Computed values

- CrB-type HfPt: r²SCAN orientation-averaged linear CTE (100 K) 6.3 10⁻⁶/K, orientation-averaged linear CTE (200 K) 7.6 10⁻⁶/K, orientation-averaged linear CTE (300 K) 7.9 10⁻⁶/K, orientation-averaged linear CTE (400 K) 8.0 10⁻⁶/K, orientation-averaged linear CTE (500 K) 8.1 10⁻⁶/K, orientation-averaged linear CTE (700 K) 8.2 10⁻⁶/K
- tetragonal Ta$_{5}$Ni$_{4}$P$_{4}$ (I4/m): r²SCAN orientation-averaged linear CTE (1000 K) 8.5 10⁻⁶/K, orientation-averaged linear CTE (1300 K) 8.5 10⁻⁶/K
- Zn8TeSe7 (F-43m): r²SCAN orientation-averaged linear CTE (100 K) 4.5 10⁻⁶/K, orientation-averaged linear CTE (200 K) 7.5 10⁻⁶/K, orientation-averaged linear CTE (300 K) 8.3 10⁻⁶/K, orientation-averaged linear CTE (400 K) 8.6 10⁻⁶/K, orientation-averaged linear CTE (500 K) 8.7 10⁻⁶/K, orientation-averaged linear CTE (700 K) 8.9 10⁻⁶/K
- rhombohedral CaNi$_{4}$O$_{8}$ (R$\bar{3}$m): r²SCAN+U orientation-averaged linear CTE (1300 K) 8.2 10⁻⁶/K
- orthorhombic ZnGeN2 (Pna21): r²SCAN orientation-averaged linear CTE (100 K) 1.4 10⁻⁶/K, orientation-averaged linear CTE (200 K) 3.4 10⁻⁶/K, orientation-averaged linear CTE (300 K) 4.8 10⁻⁶/K, orientation-averaged linear CTE (400 K) 5.6 10⁻⁶/K, orientation-averaged linear CTE (500 K) 6.1 10⁻⁶/K, orientation-averaged linear CTE (700 K) 6.6 10⁻⁶/K
- L21 SmAg2In: r²SCAN orientation-averaged linear CTE (100 K) 15.4 10⁻⁶/K, orientation-averaged linear CTE (200 K) 17.2 10⁻⁶/K, orientation-averaged linear CTE (300 K) 17.6 10⁻⁶/K, orientation-averaged linear CTE (400 K) 17.7 10⁻⁶/K, orientation-averaged linear CTE (500 K) 17.8 10⁻⁶/K, orientation-averaged linear CTE (700 K) 17.9 10⁻⁶/K
- trirutile Ta$_{2}$VO$_{6}$: r²SCAN+U orientation-averaged linear CTE (1300 K) 5.6 10⁻⁶/K
- orthorhombic CoRu (Pmma): r²SCAN orientation-averaged linear CTE (1000 K) 11.3 10⁻⁶/K, orientation-averaged linear CTE (1300 K) 11.5 10⁻⁶/K
- hexagonal GeSb$_{2}$Te$_{4}$: r²SCAN+rVV10 orientation-averaged linear CTE (100 K) 18.8 10⁻⁶/K, orientation-averaged linear CTE (200 K) 20.0 10⁻⁶/K, orientation-averaged linear CTE (300 K) 21.0 10⁻⁶/K, orientation-averaged linear CTE (400 K) 21.0 10⁻⁶/K, orientation-averaged linear CTE (500 K) 21.0 10⁻⁶/K, orientation-averaged linear CTE (700 K) 21.0 10⁻⁶/K; vs experiment: GeSb2Te4 (alloy, 21-layer polytype, R-3m): linear thermal expansion coefficient 16.7 10⁻⁶/K (295 K, synchrotron powder X-ray diffraction)
- hexagonal TaRu$_{3}$ (P$\bar{6}$m2): r²SCAN orientation-averaged linear CTE (100 K) 4.2 10⁻⁶/K, orientation-averaged linear CTE (200 K) 5.9 10⁻⁶/K, orientation-averaged linear CTE (300 K) 6.3 10⁻⁶/K, orientation-averaged linear CTE (400 K) 6.5 10⁻⁶/K, orientation-averaged linear CTE (500 K) 6.6 10⁻⁶/K, orientation-averaged linear CTE (700 K) 6.7 10⁻⁶/K
- Ca3TeO6 (P21/c): r²SCAN orientation-averaged linear CTE (100 K) 3.9 10⁻⁶/K, orientation-averaged linear CTE (200 K) 7.4 10⁻⁶/K, orientation-averaged linear CTE (300 K) 9.0 10⁻⁶/K, orientation-averaged linear CTE (400 K) 9.9 10⁻⁶/K, orientation-averaged linear CTE (500 K) 10.3 10⁻⁶/K, orientation-averaged linear CTE (700 K) 10.7 10⁻⁶/K
- Zr5Sb4 (P63/mcm): r²SCAN orientation-averaged linear CTE (1000 K) 11.4 10⁻⁶/K
- Mg3ZnO4 (P4/mmm): r²SCAN orientation-averaged linear CTE (100 K) 3.3 10⁻⁶/K, orientation-averaged linear CTE (200 K) 8.7 10⁻⁶/K, orientation-averaged linear CTE (300 K) 11.2 10⁻⁶/K, orientation-averaged linear CTE (400 K) 12.4 10⁻⁶/K, orientation-averaged linear CTE (500 K) 13.1 10⁻⁶/K, orientation-averaged linear CTE (700 K) 13.6 10⁻⁶/K
- rhombohedral Sr$_{6}$CaHf(BO$_{3}$)$_{6}$ (R$\bar{3}$): r²SCAN orientation-averaged linear CTE (100 K) 9.9 10⁻⁶/K, orientation-averaged linear CTE (200 K) 14.3 10⁻⁶/K, orientation-averaged linear CTE (300 K) 15.9 10⁻⁶/K, orientation-averaged linear CTE (400 K) 16.6 10⁻⁶/K, orientation-averaged linear CTE (500 K) 17.0 10⁻⁶/K, orientation-averaged linear CTE (700 K) 17.5 10⁻⁶/K
- orthorhombic Ga$_{4}$BiAs$_{3}$ (Amm2): r²SCAN+rVV10 orientation-averaged linear CTE (1000 K) 7.3 10⁻⁶/K, orientation-averaged linear CTE (1300 K) 7.4 10⁻⁶/K
- tetragonal ZnSb$_{2}$O$_{4}$ (P4$_{2}$/mbc): r²SCAN orientation-averaged linear CTE (200 K) 8.5 10⁻⁶/K, orientation-averaged linear CTE (300 K) 9.8 10⁻⁶/K, orientation-averaged linear CTE (400 K) 10.5 10⁻⁶/K, orientation-averaged linear CTE (500 K) 10.8 10⁻⁶/K, orientation-averaged linear CTE (700 K) 11.1 10⁻⁶/K, orientation-averaged linear CTE (1000 K) 11.3 10⁻⁶/K
- 2H-CuScO$_{2}$: r²SCAN orientation-averaged linear CTE (100 K) -0.4 10⁻⁶/K, orientation-averaged linear CTE (200 K) 2.3 10⁻⁶/K, orientation-averaged linear CTE (300 K) 3.9 10⁻⁶/K, orientation-averaged linear CTE (400 K) 4.7 10⁻⁶/K, orientation-averaged linear CTE (500 K) 5.1 10⁻⁶/K, orientation-averaged linear CTE (700 K) 5.6 10⁻⁶/K
- tetragonal GaAlSb$_{2}$ (I$\bar{4}$2d): r²SCAN+rVV10 orientation-averaged linear CTE (100 K) 2.2 10⁻⁶/K, orientation-averaged linear CTE (200 K) 4.7 10⁻⁶/K, orientation-averaged linear CTE (300 K) 5.5 10⁻⁶/K, orientation-averaged linear CTE (400 K) 5.8 10⁻⁶/K, orientation-averaged linear CTE (500 K) 5.9 10⁻⁶/K, orientation-averaged linear CTE (700 K) 6.1 10⁻⁶/K
- Bi-I: r²SCAN+rVV10 orientation-averaged linear CTE (100 K) 11.9 10⁻⁶/K, orientation-averaged linear CTE (200 K) 12.4 10⁻⁶/K, orientation-averaged linear CTE (300 K) 12.5 10⁻⁶/K, orientation-averaged linear CTE (400 K) 12.5 10⁻⁶/K, orientation-averaged linear CTE (500 K) 12.5 10⁻⁶/K, orientation-averaged linear CTE (700 K) 12.5 10⁻⁶/K; vs experiment: linear thermal expansion coefficient 13.4 10⁻⁶/K (298 K)
- orthorhombic SrGa$_{2}$Se$_{4}$ (Cccm): r²SCAN+rVV10 orientation-averaged linear CTE (1000 K) 14.1 10⁻⁶/K
- δ-Ni$_{2}$Al$_{3}$: r²SCAN orientation-averaged linear CTE (1000 K) 11.2 10⁻⁶/K, orientation-averaged linear CTE (1300 K) 11.3 10⁻⁶/K
- tetragonal LaRu$_{2}$Ge$_{2}$ (I4/mmm): r²SCAN orientation-averaged linear CTE (1000 K) 8.7 10⁻⁶/K, orientation-averaged linear CTE (1300 K) 8.8 10⁻⁶/K
- tetragonal ZrGeSb (P4/nmm): r²SCAN orientation-averaged linear CTE (100 K) 7.6 10⁻⁶/K, orientation-averaged linear CTE (200 K) 10.2 10⁻⁶/K, orientation-averaged linear CTE (300 K) 10.8 10⁻⁶/K, orientation-averaged linear CTE (400 K) 11.1 10⁻⁶/K, orientation-averaged linear CTE (500 K) 11.2 10⁻⁶/K, orientation-averaged linear CTE (700 K) 11.3 10⁻⁶/K
- ZrO2 (P42/nmc): r²SCAN orientation-averaged linear CTE (1000 K) 12.4 10⁻⁶/K